DFT results

Formula & Space group & Case & Functional & Calculated energy band gap [eV] & experimental value \\
\hline
A15 Nb$_{3}$Ge & - & - & MS-PBEl & 0.00 & band gap = 0 eV (a metal, no gap) \\
orthorhombic DyMoB$_{4}$ & Pbam, #55 & (0 1 0) facet, 11.6 Å film & DFT (PBEsol) & 0.00 & - \\
monoclinic Sc$_{4}$AsTe$_{3}$Se & Cm, #8 & - & WC & 0.00 & - \\
rhombohedral AuIn$_{4}$Sb & R-3m, #166 & - & DFT (PBEsol) & 0.00 & - \\
trigonal MgZn$_{2}$P$_{2}$ & P-3m1, #164 & (11-20) facet, 3.9 Å film & HISS & 2.47 & - \\
Co$_{2}$Ge & - & (100)-oriented film, about 7 Å thick, with Pt for the outermost Co & r2SCAN meta-GGA & 0.00 & - \\
hexagonal FeAl$_{6}$Ge$_{2}$ & P-62m, #189 & (10-10) facet, 5.8 Å film & HSE12 & 0.00 & - \\
Hf12Co3Pt & Fm-3 & - & DFT (PBEsol) & 0.00 & - \\